Calculated properties

Compound, Space group, System, Functional, Remark, Result, measured
Er4GdAl15, R-3m, -, PBE+U, -, lattice constant a 6.087 Å; lattice constant c 35.84 Å, -
TiSiC2, R3m, -0.75% biaxial strain in the (0001) plane, PBEsol, -, theoretical smallest direct gap 1.336 eV, -
K6CSe, P-6m2, -, PBE, -, theoretical band gap 0.0 eV, -
Hg2Ga, P-62m, -, PET-OMat-S (machine-learned potential), -, volume 25 Å³/atom, -
HfMoSe4, P-3m1, "+1.5% biaxial strain in the (0001) plane, other dimensions held", PBE+D3(BJ), -, mean distance to the nearest neighbour 2.617 Å; shortest distance from Mo to its first shell of neighbours 2.579 Å; longest distance from Mo to its first shell of neighbours 2.582 Å, -
PbCdSe2, P-6m2, -, rev-vdW-DF2, -, density of states within about 0.2 eV of the Fermi level 0.360 states/eV per atom, -
PdCu7In4, P-3m1, +0.5% uniaxial strain along [11-20], PBEsol, -, volume 15 Å³/atom, -
ScCrO3, Pnma, -, PBE+U, -, volume 10 Å³/atom, -
zincblende ZnS, -, at 2 GPa, PBE, without LO-TO splitting, highest zone-center phonon frequency 275 cm-1, "ZnS (F-43m) at ambient pressure: highest zone-centre phonon = 277.5 cm⁻¹ (16 K, Raman scattering)"
ScBi2InO6, R-3, -, PBEsol, -, shear modulus (Hill average) 55.90 GPa; Young's modulus (Hill average) 141.0 GPa; elastic constant C11 215.9 GPa; elastic constant C12 88.39 GPa; elastic constant C13 43.96 GPa, -
hexagonal GaN, -, +1% biaxial strain in the (0001) plane, PBE, -, volume 12 Å³/atom, unstrained GaN (P63mc): volume = 11.52 Å³/atom (diffraction)
gamma-CuI, F-43m, -, GFN1-xTB (tight binding), -, mean electron effective mass 0.16 m_e, "electron mass = 0.33 m_e (from emission band temperature shift, exciton-electron collision emission)"
RbLuTi2O6, Amm2, -, PBE, doubtful, mean electron effective mass 2.86 m_e, -
GeSi3, P-4m2, +3.6% biaxial strain in the (100) plane, PET-OMAD-S (machine-learned potential), -, volume 22 Å³/atom, -
SnSiSSe3, -, "freestanding sheet, on the lattice of SnGeSSe3", PBEsol, -, theoretical band gap 0.0 eV, -
Ge3SiO8, C2, "+2% biaxial strain in the (001) plane, other dimensions held", r²SCAN, -, "hole mass (harmonic mean over directions) 2.832 m_e; energy relative to the unstrained cell 0.967 meV/atom; mean in-plane stress, positive in tension 0.947 GPa", -
MgZnO2, Pmc21, +0.8% uniaxial strain along [100], PBEsol, doubtful, hole mass (harmonic mean over directions) 0.933 m_e, -
SiGe, P2_1/m, +1.2% biaxial strain in the (001) plane, PBE, -, "hole mass (harmonic mean over directions) 0.122 m_e; energy relative to the unstrained cell 3.391 meV/atom; mean in-plane stress, positive in tension 2.024 GPa", -
Sn2Si4C5Ge, P3m1, +3% biaxial strain in the (0001) plane, optB88-vdW, -, density of states within about 0.4 eV of the Fermi level 0.080 states/eV per atom, -
ilmenite-type MgGeO3, -, -, PBEsol, -, theoretical band gap 3.9 eV, "MgGeO3 (Pbca): optical gap = 5.68 eV (polycrystal, 295 K, diffuse reflectance)"
MgGeN2, P3m1, -, PBE, -, lattice constant a 3.243 Å; lattice constant c 5.406 Å; density 4.213 g/cm³; mean distance to the nearest neighbour 1.892 Å, "MgGeN2 (Pna21): density = 4.41 g/cm³ (X-ray density, X-ray powder diffraction)"
MgSiO3, C2/m, -1.5% biaxial strain in the (100) plane, PBE0@PBE, -, theoretical smallest direct gap 7.963 eV, "unstrained MgSiO3 (enstatite, Pbca): band gap = 8.8 eV (300 K, normal-incidence specular reflectance)"
AlB7N8, Cm, -, LDA, doubtful, hole mass (harmonic mean over directions) 1.063 m_e, -
InGa3Se2S2, P3m1, -, GW (G₀W₀@PBEsol), -, theoretical band gap 1.8 eV, -